Q: What does LDA (VWN) give for Co2HfSi2 (space group #139) (under +2.4% shear between [100] and [001])?
A: The theoretical band-gap energy is 0.0 eV.

Q: What does DFT-PBEsol give for Al3AsSb2 (space group #44) (remark: doubtful)?
A: The average ε_∞ is 11.32, the directionally averaged lattice thermal conductivity κ_L at 300 K is 30.80 W/mK, the average lattice thermal conductivity of the isotopically pure crystal at 300 K is 31.31 W/mK and the zero-frequency electronic refractive index (directional average) is 3.364.

Task: estimate the DFT (r2SCAN) result for CuInSe2 (space group #121).
Answer: average ε_∞ 6.680 and zero-frequency electronic refractive index (directional average) 2.585
When CuInSe2 (I-42d) is measured, the electronic permittivity is 8.1 (high frequency). When CuInSe2 (chalcopyrite, I-42d) is measured, the refractive index is 2.8 (at 600 nm).

Task: estimate the DFT (r2SCAN) result for AgMgZn4 (space group #174).
Answer: mean density of states in a window of roughly ±0.4 eV centred on E_F 0.206 states/eV per atom and highest zone-center phonon frequency of the computed cell 250.4 1/cm

Task: estimate the DFT-PBEsol result for TaTi2N3 (space group #155).
Answer: theoretical band-gap energy 0.0 eV

Q: What does DFT-PBEsol give for Ca2AsCl (space group #123) (remark: without LO-TO splitting)?
A: The ω_max(Γ) is 220 1/cm.

Q: What does SCAN+rVV10 give for Ru2B3 (space group #194)?
A: The formation energy is -0.4 eV per atom.

Task: estimate the SevenNet-l3i5+D3(BJ) (machine-learned potential) result for BaCaPF (space group #129).
Answer: formation energy -2.1 eV per atom

Task: estimate the DFT-PBEsol result for Ca3GeS4 (space group Pmm2).
Answer: volume 22 Å³ per atom

Task: estimate the HSE06+BSE result for PbSiTeO6 (space group P312).
Answer: lowest direct exciton binding energy 0.381 eV, lowest bright exciton energy 3.592 eV and refractive index at 589 nm including excitonic effects 2.085

Q: What does SCAN give for ordered Mg0.25Cd0.25Zn0.5 (space group #139)?
A: The volume is 17 Å³ per atom.

Q: What does DFT (r2SCAN) give for SrAgSCl (space group #129) (ε = +2.4% along [001], all other strain components zero)?
A: The lowest zone-center optical phonon frequency (negative if imaginary) is 33.61 1/cm, the average ε_∞ is 5.030 and the zero-frequency electronic refractive index (directional average) is 2.243.

Q: What does GW (G₀W₀@HSE06) give for ordered Al0.5Ga0.5N (space group #115) (m/n superlattice, m = 2, n = 2)?
A: The theoretical band-gap energy is 4.8 eV.

Q: What does hybrid DFT (HSE06) give for Al3InPAsSb2 (space group Amm2) (on the lattice of Al3GaPAsSb2)?
A: The theoretical minimum vertical band gap is 1.206 eV.

Task: estimate the DFT (r2SCAN) result for TiCrC2 (space group R3m).
Answer: volume 9 Å³ per atom

Q: What does MACE-MPA-0 (machine-learned potential) give for FePd2Cu (space group #123)?
A: The isotropic shear modulus μ (Hill approximation) is 59.05 GPa, the Young's modulus E in the Hill approximation is 157.7 GPa, the C11 is 232.2 GPa, the C12 is 86.85 GPa, the C13 is 147.7 GPa and the C33 is 214.2 GPa.

Q: What does MACE-MPA-0 (machine-learned potential) give for NiMnCr4Se8 (space group #216)?
A: The formation energy is -0.5 eV per atom.

Task: estimate the HISS result for Sc4Sb2AsTe (space group #65).
Answer: lowest zone-center optical phonon frequency (negative if imaginary) 76.11 1/cm

Q: What does DFT (r2SCAN) give for Mg6Te5S (space group #6)?
A: The electron effective mass is 0.26 mₑ.

Q: What does PET-MAD-S 1.6+D3(BJ) (machine-learned potential) give for SrZnO2 (space group #62) (external pressure of 4 GPa)?
A: The lowest zone-center optical phonon frequency (negative if imaginary) is 37.33 1/cm.

Q: What does SG4 give for BaPtInSn2 (space group #44) (-0.8% equibiaxial strain in (001))?
A: The mean density of states in a window of roughly ±0.2 eV centred on E_F is 0.388 states/eV per atom, the total energy per atom referenced to zero strain is 1.085 meV/atom and the average in-plane stress (σ_xx + σ_yy)/2 (tensile > 0) is -0.752 GPa.

Task: estimate the DFT (r2SCAN) result for CrNb2CN2 (space group Immm) (+3% biaxial strain in the (010) plane, other dimensions held).
Answer: magnetic moment 0.0 Bohr magnetons per atom

Q: What does B1WC give for ZrNH (space group #216)?
A: The theoretical band-gap energy is 2.7 eV.

Q: What does DFT (r2SCAN) give for In2Al3As3P2 (space group #160)?
A: The lattice constant a is 4.081 Å, the c lattice constant is 49.90 Å, the density is 4.135 g/cm³, the mean NN distance is 2.437 Å, the minimum distance from As to its nearest neighbors is 2.461 Å and the maximum first-shell bond length around arsenic is 2.639 Å.

Q: What does PET-OMat-S (machine-learned potential) give for Nb2PdSi2 (space group #71) (uniaxial strain ∥ [100]: +1.5%) (remark: without LO-TO splitting)?
A: The ω_max(Γ) is 461 1/cm.

Q: What does hybrid DFT (HSE06) give for La3GeS2 (space group #164)?
A: The volume is 27 Å³ per atom.

Q: What does PET-OMAD-S (machine-learned potential) give for ordered SnS0.25Se0.75 (space group #166)?
A: The volume is 26 Å³ per atom.

Q: What does DFT-PBEsol give for NaMgZnBO3Br2 (space group #146)?
A: The volume is 21 Å³ per atom.

Task: estimate the DFT-PBEsol result for Cu2CdPbS4 (space group #121) (in the Cu2CdGeS4 lattice).
Answer: lowest zone-center optical phonon frequency (negative if imaginary) 31.16 1/cm

Q: What does DFT-PBEsol give for CdSb-type ZnAs (external pressure of 4 GPa)?
A: The lowest zone-center optical phonon frequency (negative if imaginary) is 47.16 1/cm, the directionally averaged lattice thermal conductivity κ_L at 300 K is 3.269 W/mK and the average lattice thermal conductivity of the isotopically pure crystal at 300 K is 3.285 W/mK.
When ZnAs (Pbca) at ambient pressure is measured, the thermal conductivity is 2 W/(m K) (295 K, total conductivity measured at 2-400 K).

Task: estimate the hybrid DFT (HSE06) result for Li2MgCdSb2 (space group #115).
Answer: theoretical band-gap energy 1.6 eV

Q: What does WC give for Cu2ZnSnS4 (space group P-42m)?
A: The formation energy is -0.5 eV per atom.
When Cu2ZnSnS4 (I-4) is measured, the formation enthalpy is -467.6 kJ/mol.